First-principles data

[HSE06] tetragonal silver gallium aluminum sulfide Ag₂GaAlS₄ [No. 82]: calculated min. direct gap = 2.71 eV
[HSE06] monoclinic tantalum oxide Ta₂O₅ [No. 5]: calculated min. direct gap = 4.42 eV, calculated band gap with SOC = 3.89 eV [measured: Ta2O5 (Amm2): band gap = 4.0 eV (powder, diffuse reflectance); Ta2O5 (phase not stated): band gap = 4.0 eV]
[r²SCAN0] β-Ca₂SiO₄: calculated min. direct gap = 7.93 eV, crystal density = 3.37 g/cm³, formation energy with respect to competing phases = 16 meV per atom [measured: density = 3.27 g/cm³ (form I, monoclinic)]
[r2SCAN] monoclinic potassium cobalt selenide KCo₂Se₃ [No. 11]: calculated min. direct gap = 0.66 eV
[HSE06] monoclinic cesium sodium vanadium oxide Cs₂NaVO₄ [No. 11]: calculated min. direct gap = 5.67 eV, calculated band gap with SOC = 5.58 eV
[r2SCAN] Li3VO4 [Pmn21]: calculated min. direct gap = 4.51 eV [measured: optical gap = 3.87 eV (single crystal, UV-visible transmission edge)]
[HSE06] rhombohedral barium lanthanum oxide Ba₃La₄O₉ [No. 146]: calculated min. direct gap = 4.38 eV
[r²SCAN+rVV10] Zn2Sn2Sb3P [C2]: calculated min. direct gap = 0.31 eV
[HSE06] monoclinic Cd₂Si₂Sb₃P [No. 5]: calculated min. direct gap = 1.08 eV, crystal density = 5.08 g/cm³, formation energy with respect to competing phases = 77 meV per atom
[HSE06] triclinic chromium oxide Cr₆O₁₁ [No. 2]: calculated min. direct gap = 1.30 eV, crystal density = 4.98 g/cm³, formation energy with respect to competing phases = 75 meV per atom
[r²SCAN+rVV10] tetragonal silver beryllium tin selenide Ag₂BeSnSe₄ [No. 121]: calculated min. direct gap = 0.16 eV
[HSE06] spinel CdIn2O4 [Fd-3m]: calculated min. direct gap = 2.61 eV
[HSE06] AgPd2Se3 [P-3m1]: calculated min. direct gap = 0.30 eV, calculated band gap with SOC = 0.16 eV
[PBE0] Ca5(BO3)3Cl [C2221]: calculated min. direct gap = 6.82 eV, crystal density = 2.98 g/cm³, formation energy with respect to competing phases = 31 meV per atom
[HSE06] LiMn(CO3)2 [P-1]: calculated min. direct gap = 3.24 eV, crystal density = 3.21 g/cm³
[HSE06] half-Heusler YPdSb [F-43m]: calculated min. direct gap = 1.32 eV